Computed values

formula & symmetry & case & functional & remark & result & experimental value \\
\hline
ordered FeSe$_{0.75}$Te$_{0.25}$ & #25 & (001) plane strained biaxially by -1% & SevenNet-l3i5 (machine-learned potential) & - & energy relative to the unstrained cell 0.130 meV/atom; mean in-plane stress, positive in tension -0.555 GPa & - \\
Ag$_2$Ni$_3$Sn$_2$ & #8 & -4.5% biaxial (010) strain at constant perpendicular cell length & MACE-MPA-0 (machine-learned potential) & - & energy relative to the unstrained cell 48.37 meV/atom; mean in-plane stress, positive in tension -11.53 GPa & - \\
Fe3CoB4 & Imm2 & +1% uniaxial strain along [100] & DFT-PBE & - & volume 8.0 Å³/atom & - \\
TiMoN2 & P-3m1 & - & DFT-PBE & - & volume 10.0 Å³/atom & - \\
ordered Mg$_2$Ge$_{0.5}$Sn$_{0.5}$O$_4$ & #156 & - & MACE-MPA-0 (machine-learned potential) & - & elastic constant C44 38.22 GPa; Poisson's ratio (Hill average) 0.335; longitudinal speed of sound in a polycrystal 6.114 km/s; transverse speed of sound in a polycrystal 3.049 km/s; elastic Debye temperature 444.8 K & - \\
GaIn$_3$N$_6$Sc$_2$ & #8 & - & PET-OMat-S (machine-learned potential) & - & volume 12.1 Å³/atom & - \\
ordered Cd$_{0.75}$Mg$_{0.25}$S$_{0.5}$Se$_{0.5}$ & #35 & - & HSE06@PBE & - & calculated band gap 2.13 eV & - \\
Nb4AsP3 & C2 & - & PET-OMAD-S (machine-learned potential) & without LO-TO splitting & top optical phonon 381 cm-1 & - \\
Zn3In2S6 & P3m1 & - & PBE+D3(BJ) & - & lattice constant a 3.863 Å; lattice constant c 18.14 Å; density 4.380 g/cm³; mean distance to the nearest neighbour 2.374 Å & a = 3.87, c = 18.9 Å (X-ray diffraction); Zn3In2S6 (hexagonal): density = 4.23 g/cm³ \\
ordered Sc$_{0.5}$In$_{0.5}$N & #166 & (0001) plane strained biaxially by -1% & r²SCANh & - & calculated smallest direct gap 3.556 eV & - \\
Ca$_4$O$_6$Pd & #167 & (0001) plane strained biaxially by -2.4% & DFT-r2SCAN & - & lattice constant a 9.076 Å; lattice constant c 11.39 Å; density 4.447 g/cm³; mean distance to the nearest neighbour 2.152 Å; shortest distance from Pd to its first shell of neighbours 2.013 Å; longest distance from Pd to its first shell of neighbours 2.013 Å & - \\
Mg$_3$S$_2$Te & #156 & - & DFT (LDA) & - & bulk modulus 51 GPa & - \\
Se & #152 & - & revPBE+D3 & - & mean electron mass 0.14 m_e & - \\
GeN$_4$Sn$_2$ & #11 & - & DFT-PBEsol & without LO-TO splitting & top optical phonon 834 cm-1 & - \\
YC3O6H3 & R3m & same cell size and shape as NdC3O6H3 & DFT-HSE06 & - & calculated band gap 5.83 eV & - \\
AlMo$_6$Pt & #200 & - & LAK & doubtful: it includes the strain energy of another functional's geometry & energy of formation -0.16 eV/atom & - \\
C$_5$Hf$_2$NbTi$_2$ & #44 & (001) plane strained biaxially by +2% & DFT-PBEsol & - & density of states within about 0.2 eV of the Fermi level 0.231 states/eV per atom; energy relative to the unstrained cell 15.86 meV/atom; mean in-plane stress, positive in tension 11.18 GPa & - \\
N$_2$W & #227 & uniaxially strained by +4.5% along [001] & DFT-PBEsol & - & mean electron mass 0.14 m_e & - \\
BeNaSb & #194 & - & SevenNet-0+D3(BJ) (machine-learned potential) & - & lowest optical phonon at the zone centre (negative if imaginary) 38.85 cm⁻¹ & - \\
I$_3$N$_3$Pb$_2$Zr$_2$ & #25 & - & rev-vdW-DF2 & - & density of states within about 0.2 eV of the Fermi level 0.429 states/eV per atom & - \\
CdN$_2$Si & #160 & at the lattice parameters of ZnSiN$_2$ & PBE+D4 & - & calculated smallest direct gap 0.311 eV & - \\
W3ReS8 & P-6m2 & - & WC & - & density of states within about 0.4 eV of the Fermi level 0.247 states/eV per atom & - \\
O$_5$TaV & #107 & - & DFT-PBE & - & density 4.269 g/cm³; mean distance to the nearest neighbour 1.812 Å; lattice constant a 5.134 Å; lattice constant c 9.206 Å; mean distance from the V site to its 5 nearest neighbours 1.805 Å & - \\
InAlPAs & R3m & -1.5% biaxial strain in the (0001) plane, other dimensions held & DFT (LDA) & without LO-TO splitting & top optical phonon 407 cm-1 & - \\
ordered Sn$_{0.2}$Si$_{0.8}$C & #156 & - & GFN1-xTB (tight binding) & - & elastic constant C13 81.54 GPa; elastic constant C33 421.4 GPa; elastic constant C44 92.50 GPa & - \\
ordered W$_{0.5}$Mo$_{0.5}$N & #194 & (0001) plane strained biaxially by -0.8% & DFT-PBEsol & - & density of states within about 0.2 eV of the Fermi level 0.339 states/eV per atom; energy relative to the unstrained cell 3.111 meV/atom; mean in-plane stress, positive in tension -6.403 GPa & - \\
GeS$_4$Sb$_2$ & - & 2D sheet, in-plane uniaxial ε = -2.4%, ⊥ shortest lattice translation & DFT (LDA) & doubtful & electron affinity 5.17 eV & - \\
Si2GeN4 & P21/m & +2.4% shear strain between [100] and [010] & DFT-PBE & - & mean electron mass 0.42 m_e & - \\
ilmenite BiNaO$_3$ & #148 & 6 GPa & SCAN & - & calculated band gap 1.53 eV & BiNaO3 (R-3) at ambient pressure: optical gap = 2.6 eV (at an unstated temperature) \\
Al$_7$As$_4$Sb$_3$ & #160 & (0001) plane strained biaxially by -4.5% & MACE-MPA-0+D3(BJ) (machine-learned potential) & - & energy relative to the unstrained cell 43.74 meV/atom; mean in-plane stress, positive in tension -6.332 GPa & - \\
Ce$_3$O$_8$Zr & #123 & P4/mmm starting geometry & DFT-r2SCAN & doubtful: it includes the strain energy of another functional's geometry & energy of formation -3.69 eV/atom & - \\
FeNbO$_6$Pb$_2$ & #123 & uniaxially strained by +1.6% along [001] & DFT (LDA) & - & calculated band gap 0.00 eV & unstrained PbFe0.5Nb0.5O3 (perovskite, Cm): band gap = 2.55 eV (powder, UV-Vis spectroscopy) \\